Calculated properties

Within PBEsol, ZnTe [No. 156] (remark: doubtful) is found to have an orientationally averaged electronic relative permittivity ε_r,∞ of 9.006 and a polarization-averaged long-wavelength refractive index of 3.001. In experiments on ZnTe (F-43m), the electronic permittivity is 7.28 and the refractive index is 2.7 (n_infinity, electronic long-wavelength limit).

Within PBEsol, BaNb2O6 [C2/m] is found to have an orientationally averaged electronic relative permittivity ε_r,∞ of 4.224 and a polarization-averaged long-wavelength refractive index of 2.055.

Within HLE16, LiLuRuH6 [No. 216] is found to have an orientationally averaged electronic relative permittivity ε_r,∞ of 5.144, a polarization-averaged long-wavelength refractive index of 2.268 and an optical anisotropy Δn (n_e − n_o) of 0.000.

geikielite (MgTiO3) (-2.4% strain applied along the [1-100] axis) was studied in r²SCAN+D3(BJ), where its orientationally averaged electronic relative permittivity ε_r,∞ equals 4.375 and its polarization-averaged long-wavelength refractive index equals 2.092. As measured, unstrained MgTiO3 (geikielite (hexagonal), R-3) has a refractive index of 2.19 (mean index).

SnPbTi2O6 [No. 107] was studied in PBEsol, where its orientationally averaged electronic relative permittivity ε_r,∞ equals 6.925, its κ_L along the c axis at 300 K equals 2.084 W/(m K) and its polarization-averaged long-wavelength refractive index equals 2.632.

CsRbSn2O3 [R-3m] (at 1.5 GPa) was studied in PBEsol (remark: doubtful), where its orientationally averaged electronic relative permittivity ε_r,∞ equals 5.336.

Within r²SCAN, CsZn2BO3Cl2 [R32] is found to have an orientationally averaged electronic relative permittivity ε_r,∞ of 2.421, a polarization-averaged long-wavelength refractive index of 1.556 and an optical anisotropy Δn (n_e − n_o) of 0.002.

Within PBEsol, Ag2HgBr2I2 [No. 1] (under biaxial strain of +0.75% in the (010) plane) (remark: doubtful) is found to have an orientationally averaged electronic relative permittivity ε_r,∞ of 5.461 and a polarization-averaged long-wavelength refractive index of 2.337.